C18H10F6 (P-1): calculated and measured properties

Volume: experiment: 10.45 Å³/atom (183 K, diffraction) | calculated: HSE06+D3 10.3 Å³/atom; r²SCAN+D3(BJ) 9.954 Å³/atom; LDA 9.207 Å³/atom; rVV10 9.956 Å³/atom; r²SCAN+rVV10 9.79 Å³/atom